{"formula": "pyrochlore Lu2V2O7", "sg": "Fd-3m", "case": "at 2 GPa", "xc": "DFT-HSE06", "max. atomic spin moment m_s [Bohr magnetons]": 1.000, "lab value": "Lu2V2O7 (Fd-3m) at ambient pressure: ordered moment = 0.95 μB (powder, for V, 5 K, SQUID saturation moment per V)"}
{"formula": "PbSb2O6-type nickel(II) antimonate", "xc": "revTPSS", "max. atomic spin moment m_s [Bohr magnetons]": 1.677, "lab value": "NiSb2O6 (P42/mnm): ordered moment = 1.6 μB (for Ni, 1.5 K, neutron powder diffraction)"}